First-principles data

## Sr2MgSb2 (space group Cmc21), (110) surface, 9.2 Å film
HSE06 hybrid DFT results
calculated smallest direct gap: 1.221 eV

## Tl₂HgGeTe₄(100) slab (space group No. 121), 8.3 Å film
HSE06 hybrid DFT results
calculated smallest direct gap: 1.685 eV

## Sr₂Cu₂HfSe₅(010) slab (space group No. 12), 8.0 Å film
r2SCAN meta-GGA results
calculated smallest direct gap: 1.721 eV

## CaZnPH(112̄0) slab (space group No. 186), 7.9 Å film
HSE06 hybrid DFT results
calculated smallest direct gap: 2.353 eV

## In₂Ga₂AlAs₅(100) slab (space group No. 119), 8.2 Å film
vdW-DF3-opt1 results
calculated smallest direct gap: 0.886 eV

## AgTeI (space group C2/m)
HSE06 hybrid DFT results
calculated smallest direct gap: 1.142 eV
hole mass (harmonic mean over directions): 1.764 m_e

## KHg₂AlS₄(001) slab (space group No. 23), 12.7 Å film
HSEsol+SOC results
calculated smallest direct gap: 2.896 eV

## B₂NP (space group No. 26)
HSE06 hybrid DFT results
calculated smallest direct gap: 1.762 eV

## GaAl2P2Sb (space group Cm), (010) surface, 6.0 Å film
HSE12s+SOC results
calculated smallest direct gap: 0.924 eV

## Au₂BrI (space group No. 101), two-dimensional structure, 4 layers
optB88-vdW results
calculated smallest direct gap: 0.306 eV

## SrCuInSe₃(010) slab (space group No. 11), 6.1 Å film
HISS+SOC results
calculated smallest direct gap: 2.068 eV

## Cu₂O(101) slab (space group No. 96), 10.5 Å film
vdW-DF2 results
remark: doubtful: the cells may differ in a second way, such as a distortion that only some of them made, so their differences needn't come from the stated change
calculated smallest direct gap: 0.937 eV
lab value: bulk Cu2O (cuprite, simple cubic, Pn-3m): band gap 2.12 eV (300 K, time-resolved two-photon photoemission)

## HgGeSe(100) slab (space group No. 11), 7.9 Å film
HSE06 hybrid DFT results
calculated smallest direct gap: 1.122 eV

## AgAlTe₂, (010)-cut slab, about 9 Å thick ({110} on the underlying cubic axes)
PBEsol+D3(BJ) results
calculated smallest direct gap: 0.690 eV

## Ti₂RuNiSb₂(110) slab (space group No. 122), 4.2 Å film
HSE06 hybrid DFT results
calculated smallest direct gap: 0.771 eV

## PbCdSn₂S₄ (space group No. 6), two-dimensional structure, 2 layers
HSE06 hybrid DFT results
calculated smallest direct gap: 0.289 eV